First-principles data

CuGaSe₂ (copper gallium diselenide) (space group Pmn2₁), ε_biax = +2% in the (100) plane
functional: PET-MAD-S 1.6 (machine-learned potential)
average volume per atom: 22.6 Å^3/atom
observed: unstrained CuGaSe2 (I-42d): volume = 21.76 Å³/atom (293 K, diffraction)

TaNb₃C₃ (space group R3m), ε_biax = +1% in the (0001) plane
functional: MACE-MPA-0 (machine-learned potential)
average volume per atom: 12.7 Å^3/atom

BaSrHfZrO₆ (space group Pmmm), ε_[001] = +0.5%, uniaxial
functional: PET-OMat-S+D3(BJ) (machine-learned potential)
average volume per atom: 14.5 Å^3/atom

Ir₂AgCuAl₁₂ (space group P3m1)
functional: r2SCAN
average volume per atom: 16.0 Å^3/atom

SnSb (tin antimonide) (space group F-43m)
functional: PET-OMAD-S (machine-learned potential)
average volume per atom: 38.7 Å^3/atom
observed: SnSb (Fm-3m): volume = 28.79 Å³/atom (diffraction)

Co₂Ge (dicobalt germanide) (space group Pnma)
functional: PET-OMat-S (machine-learned potential)
average volume per atom: 11.6 Å^3/atom

Sn₃MgO₄ (space group P4mm)
functional: vdW-DF-cx
average volume per atom: 17.5 Å^3/atom

Li₂In₃Sn₂Pb (space group Pmmm), ε_biax = +1.5% in the (001) plane
functional: PBE
average volume per atom: 25.2 Å^3/atom

ordered TiSi₀.₅Ge₀.₅ (space group C2/m), ε_biax = +2% in the (001) plane
functional: r2SCAN
average volume per atom: 15.6 Å^3/atom

FeNbSe₄ (space group P-6m2), ε_biax = -2.4% in the (0001) plane
functional: rev-vdW-DF2
average volume per atom: 19.6 Å^3/atom

In2Al4N3As3 (space group Cm)
functional: MACE-MPA-0 (machine-learned potential)
average volume per atom: 17.8 Å^3/atom

Ta₂W₂CN₃ (space group Imm2), ε_[100] = +2.4%, uniaxial
functional: r2SCAN
average volume per atom: 10.8 Å^3/atom

W₂MoSi₆ (space group C222)
functional: MACE-MPA-0 (machine-learned potential)
average volume per atom: 13.4 Å^3/atom

TiNb₄N₅ (space group Immm)
functional: PET-MAD-S 1.6 (machine-learned potential)
average volume per atom: 10.5 Å^3/atom

Pb₆ZnTe₇ (space group R-3m)
functional: GFN1-xTB (tight binding)
average volume per atom: 29.4 Å^3/atom

Fe3Co2Ni7 (space group P-4m2), -1.2% biaxial strain in the (001) plane
functional: MEAM (force field)
average volume per atom: 11.1 Å^3/atom

ordered W₀.₂₅Mo₀.₇₅S₂ (space group P-6m2)
functional: r²SCAN+rVV10
average volume per atom: 18.1 Å^3/atom

PbGe₄Se₂Te₃ (space group I4mm)
functional: PET-OMat-S (machine-learned potential)
average volume per atom: 28.6 Å^3/atom

Cs₂PbSnCl₆ (space group P4/mmm)
functional: PBE
average volume per atom: 36.8 Å^3/atom

Mo₂Ru₂CN₃ (space group P3m1), external pressure of 8 GPa
functional: PBE
average volume per atom: 10.1 Å^3/atom

ordered Si₀.₅Ge₀.₅O₂ (space group Cmmm), ε_biax = -0.75% in the (001) plane
functional: PBEsol
average volume per atom: 8.5 Å^3/atom

PbMnAs₂ (space group R3m), external pressure of 4 GPa
functional: BLYP
average volume per atom: 27.4 Å^3/atom

EuAg₄C₄ (space group P4₂/n)
functional: PBE+U
average volume per atom: 17.4 Å^3/atom

D022 hafnium trialuminide
functional: PBE
average volume per atom: 17.3 Å^3/atom

Hf2VN3 (space group P-3m1)
functional: MACE-MPA-0 (machine-learned potential)
average volume per atom: 10.7 Å^3/atom

CuAu-I ordered In₀.₅Ga₀.₅As
functional: PET-MAD-S 1.6 (machine-learned potential)
average volume per atom: 25.6 Å^3/atom

CdIn₂S₄ (cadmium indium sulfide) (space group Ama2)
functional: PBEsol
average volume per atom: 25.2 Å^3/atom
observed: CdIn2S4 (Fd-3m): volume = 22.48 Å³/atom (diffraction)

YPb₂TaO₆ (space group Amm2)
functional: PBE
average volume per atom: 16.2 Å^3/atom

CrF2 (space group P21/c), +2.4% biaxial strain in the (100) plane
functional: LDA
average volume per atom: 12.1 Å^3/atom
observed: unstrained CrF2 (P21/c): volume = 12.96 Å³/atom (diffraction)

PdPt₃Ge₄ (space group Pm), ε_biax = +0.75% in the (010) plane
functional: PET-OMAD-S (machine-learned potential)
average volume per atom: 16.1 Å^3/atom

MgSiN2 (space group R3m), +3% biaxial strain in the (0001) plane
functional: SevenNet-0 (machine-learned potential)
average volume per atom: 11.7 Å^3/atom

Co₃Mn (space group Pm-3m), ε_biax = +1% in the (001) plane
functional: PBE
remark: doubtful
average volume per atom: 10.4 Å^3/atom